{"compound": "NaInSeTe", "space_group": "Cc", "system": "Bi on the Te site (Bi_Te), 1 out of 8", "method": "DFT-LDA", "cell spin magnetic moment [μB]": 1, "largest atomic spin magnetic moment [μB]": 0.667}
{"compound": "rutile titanium(IV) oxide", "system": "Se on the Ti site (Se_Ti), 1 out of 8", "lab value": "undoped TiO2 (rutile, P42/mnm): band gap 3.03 eV", "method": "vdW-DF-cx", "calculated widest DOS gap near the Fermi level EF [eV]": 1.878, "calculated gap between the highest occupied and lowest unoccupied levels [eV]": 1.878}
{"compound": "β-cupric selenide", "system": "I on the Se site (I_Se) (4-fold site), 1 out of 18", "method": "hybrid DFT (HSE06)", "electronic DOS in a window of about ±0.4 eV centered on the Fermi energy [states/eV per atom]": 0.277}
{"compound": "Zn3Al2Te6", "space_group": "R3", "system": "neutral Zn interstitial, 33-atom cell", "method": "DFT (r2SCAN)", "maximum displacement of a host atom from its unrelaxed position [Å]": 0.808}
{"compound": "Cd4HgSe5", "space_group": "I-4m2", "method": "Stillinger-Weber (force field)", "arithmetic mean of the Voigt and Reuss shear moduli [GPa]": 28.41, "VRH-averaged elastic modulus E [GPa]": 72.34, "elastic constant C11 [GPa]": 93.90, "elastic constant C12 [GPa]": 27.61, "elastic constant C13 [GPa]": 37.92, "elastic constant C33 [GPa]": 83.58}
{"compound": "V₃CrRu₄", "space_group": "Im3̄m", "method": "DFT (r2SCAN)", "remark": "doubtful: the cell and its end members may not have kept one structure", "excess enthalpy over a mechanical mixture of Pm3̄m VRu and Pm3̄m CrRu [meV/atom]": -68.63}
{"compound": "BiTe₂", "space_group": "C2/m", "system": "two-dimensional crystal, 1-layer slab", "method": "r2SCAN+rVV10", "E_vac − E_CBM [eV]": 4.18}
{"compound": "Li₂CaAg₂P₂", "space_group": "R3̄m", "system": "(101̄1) facet, 3.6 Å thick", "method": "MS-B86bl", "calculated VBM–CBM gap [eV]": 0.26}
{"compound": "L12 Fe₃Ge", "system": "Ru on the Fe site (Ru_Fe), 1 out of 24", "method": "DFT (r2SCAN)", "remark": "doubtful", "cell spin magnetic moment [μB]": 61.09}
{"compound": "Zr₂Zn₃", "space_group": "Cmcm", "method": "MACE-MPA-0 (machine-learned potential)", "remark": "without LO-TO splitting", "highest-frequency Γ mode without LO–TO splitting [cm-1]": 230}
{"compound": "Sc₃Zr", "space_group": "P4/mmm", "system": "(1 1 0) facet, 4.5 Å thick", "method": "vdW-DF2", "work function Φ [eV]": 3.44}
{"compound": "VTaCSi", "space_group": "P-3m1", "system": "neutral Ta vacancy, 32-atom cell", "method": "r2SCAN+SOC", "electronic DOS in a window of about ±0.4 eV centered on the Fermi energy [states/eV per atom]": 0.413}
{"compound": "PtGaSi", "space_group": "P4/nmm", "system": "neutral Pt antisite on the Si site (Pt_Si), supercell size: 24 atoms, reference: pure elements", "method": "r2SCAN+D3(BJ)-ATM", "defect formation energy [eV]": 0.93}
{"compound": "RhSn4", "space_group": "P4/nbm", "method": "MS0", "electronic DOS in a window of about ±0.2 eV centered on the Fermi energy [states/eV per atom]": 0.348}
{"compound": "Li4CuNBr2", "space_group": "Immm", "system": "(100) surface, 3.6 Å film", "method": "WC", "ionization potential [eV]": 4.19}
{"compound": "perovskite YRuO₃", "system": "(1 0 0) facet, 5.8 Å thick", "method": "DFT (PBEsol)", "remark": "doubtful", "E_vac − E_CBM [eV]": 4.12}
{"compound": "Ti₂Nb₃N₅", "space_group": "C2/m", "system": "(0 0 1) facet, 19.4 Å thick", "method": "r2SCAN-L", "electronic DOS in a window of about ±0.2 eV centered on the Fermi energy [states/eV per atom]": 0.397}
{"compound": "Sr2SnS3", "space_group": "C2/c", "system": "(001) surface, 11.9 Å film", "method": "optB88-vdW", "ionization potential [eV]": 3.92}
{"compound": "HfTi₃Ge₂Si₆", "space_group": "C2", "system": "Al on the Ge site (Al_Ge) (10-fold site), 1 out of 6", "method": "SOGGA11", "remark": "doubtful: it includes the strain energy of another functional's geometry", "substitution energy [eV]": 0.25}
{"compound": "LiCuIn₄AsPS₄", "space_group": "Pmn2₁", "method": "DFT (r2SCAN)", "excess enthalpy over a mechanical mixture of Pmn21 LiCuIn₄As₂S₄ and Pmn21 LiCuIn₄P₂S₄ [meV/atom]": 1.798}
{"compound": "Na₅HCl₄", "space_group": "I4/mmm", "system": "(1 0 0) facet, 7.8 Å thick", "method": "WC", "calculated lowest direct band-gap energy E_dir [eV]": 3.976}
{"compound": "Ca5MgSe6", "space_group": "P-62m", "method": "MS1", "heat of formation [eV atom⁻¹]": -1.89}
{"compound": "HfZrSn₂S₈", "space_group": "C2/m", "method": "PET-MAD-S 1.6+D3(BJ) (machine-learned potential)", "arithmetic mean of the Voigt and Reuss shear moduli [GPa]": 27.86, "VRH-averaged elastic modulus E [GPa]": 69.32, "maximum zone-centre phonon frequency ω_max of the modelled cell [cm-1]": 335.8, "excess enthalpy over a mechanical mixture of Imma ZrSnS₄ and Imma HfSnS₄ [meV/atom]": -1.125, "isotropic Poisson ratio (VRH)": 0.244, "polycrystalline longitudinal sound velocity [km/s]": 4.243}
{"compound": "Ti₂CuAl", "space_group": "P3m1", "system": "neutral vacant Ti site (Va_Ti) (site 4 of 4), supercell size: 32 atoms, reference: pure elements", "method": "PET-MAD-S 1.6 (machine-learned potential)", "defect formation energy [eV]": 1.30}
{"compound": "Cs4F3Br", "space_group": "Pmmm", "method": "DFT-LDA", "maximum zone-centre phonon frequency ω_max of the modelled cell [cm-1]": 226.0}
{"compound": "Pd₅Al₆", "space_group": "C2/m", "system": "Si on the Al site (Si_Al) (12-fold site), 1 out of 30", "method": "hybrid DFT (HSE06)", "electronic DOS in a window of about ±0.4 eV centered on the Fermi energy [states/eV per atom]": 0.254}
{"compound": "Sr3Pd3Ga2Sn", "space_group": "Amm2", "method": "DFT (PBEsol)", "volume per atom [Å³ per atom]": 22.2}
{"compound": "orthorhombic TlO₄Cl", "lab value": "formation enthalpy -138 kJ/mol (orthorhombic, 298 K)", "method": "DFT (r2SCAN)", "heat of formation [eV atom⁻¹]": -0.33}
{"compound": "Ti₃MoCo₂Si₃", "space_group": "Amm2", "method": "hybrid DFT (HSE06)", "calculated VBM–CBM gap [eV]": 0.00}
{"compound": "Al₃B₂As₅", "space_group": "R3m", "system": "(112̄0) facet, 3.7 Å thick", "method": "rev-vdW-DF2", "ionization potential [eV]": 5.30}
{"compound": "Sr₂ZnO₂I₂", "space_group": "I4/mmm", "system": "two-dimensional crystal, 2-layer-thick film", "method": "HSE06+D3", "calculated lowest direct band-gap energy E_dir [eV]": 4.109}
{"compound": "Fr₂HCl", "space_group": "R3̄m", "method": "hybrid DFT (HSE06)", "CBM effective mass [m_e]": 0.45}